SnGeRhVS6, sheet / DFT (r2SCAN) (remark: doubtful) / ionization potential 4.44 eV
BaInBO3F2 in P-62c / revPBE / computed band gap 3.52 eV
YInP2 in P4/mmm / rVV10 / elastic Debye temperature 327.7 K
Ag5CuSn2 in Pm / SevenNet-0 (machine-learned potential) (remark: without LO-TO splitting) / highest zone-center phonon 147 cm-1
SnGeSi4O12 in C2, +1% biaxial strain in the (001) plane / DFT (PBE) / lattice constant a 14.56 Å / lattice constant b 5.030 Å / lattice constant c 9.152 Å / density 3.153 g/cm³ / mean distance to the nearest neighbour 1.657 Å / shortest distance from Si to its first shell of neighbours 1.625 Å
ScGa2AlO6 in Cm / MACE-MPA-0+D3(BJ) (machine-learned potential) / formation energy -2.70 eV/atom
Sc2V2GeSi in P4mm, -2% uniaxial strain along [100] / DFT (PBEsol) / density of states within about 0.2 eV of the Fermi level 0.993 states/eV per atom / spin polarisation near the Fermi level 1.53 % / largest spin moment on one atom 0.137 μB
rock-salt KCl in Fm-3m / DFT (r2SCAN) (remark: without LO-TO splitting) / highest zone-center phonon 150 cm-1 [expt.: highest zone-centre phonon = 145.4 cm⁻¹]
Ca3BiPO8 in R3m / DFT (PBE) (remark: doubtful: it includes the strain energy of another functional's geometry) / formation energy -2.11 eV/atom
SiO2 in I4/mmm, at 12 GPa / DFT (PBEsol) / lattice constant a 8.652 Å / lattice constant c 5.211 Å / density 2.046 g/cm³ / mean distance to the nearest neighbour 1.573 Å / shortest distance from O to its first shell of neighbours 1.570 Å / longest distance from O to its first shell of neighbours 1.581 Å [expt.: SiO2 (phase not stated) at ambient pressure: density = 2.65 g/cm³ (crystalline)]
GaAlO3 in R32 / revPBE / electron effective mass 0.33 m_e
Na3CoO3 in I-43m, -2.25% uniaxial strain along [001], other dimensions held / DFT (PBE) (remark: doubtful) / hole mass (harmonic mean over directions) 2.458 m_e